Computed values

Experimentally, Ba2MnMoO6 (Fm-3m) has an ordered moment of 4.04 μB (cubic rock-salt-ordered double perovskite, powder, for Mn, neutron diffraction).
Task: estimate the MS2 result for double perovskite Ba₂MnMoO₆.
Answer: largest atomic spin magnetic moment 4.431 μB